When cubic Mo3Ti [Pm-3n] is calculated with PBEsol (remark: doubtful), the electronic DOS in a window of about ±0.2 eV centered on the Fermi energy is 1.030 states/eV per atom.
We ran LDA on hexagonal MoRu [P-6m2] (-1.2% biaxial strain in the (0001) plane) and found that its electronic DOS in a window of about ±0.2 eV centered on the Fermi energy is 0.836 states/eV per atom and its average Fermi velocity is 5.468 10⁵ m/s.
As measured, unstrained BaAl2B2O7 (R32) has an optical gap of 6.19 eV. When rhombohedral BaAl2B2O7 [R32] (+3% biaxial strain in the (0001) plane, other dimensions held) is calculated with PBEsol, the calculated Eg (direct) is 4.542 eV.
We ran PBEsol on rhombohedral Hf2ZrNbO8 [R3m] (remark: doubtful) and found that its electronic DOS in a window of about ±0.4 eV centered on the Fermi energy is 0.325 states/eV per atom.
When Sr2TiSnO6 [P4/mmm] is calculated with PBEsol, the heat of formation is -2.76 eV per atom.
When monoclinic Mo3Mn3IrAu [Pm] is calculated with r2SCAN, the electronic DOS in a window of about ±0.2 eV centered on the Fermi energy is 1.008 states/eV per atom.
We ran PBE on MgZnO2 [Pm] (-2.25% biaxial strain in the (001) plane, other dimensions held) and found that its me* is 0.28 m_0.
When rhombohedral Al2AsSb [R3m] is calculated with PBE+D3, the hole effective mass mh* harmonically averaged over directions is 0.177 m_0.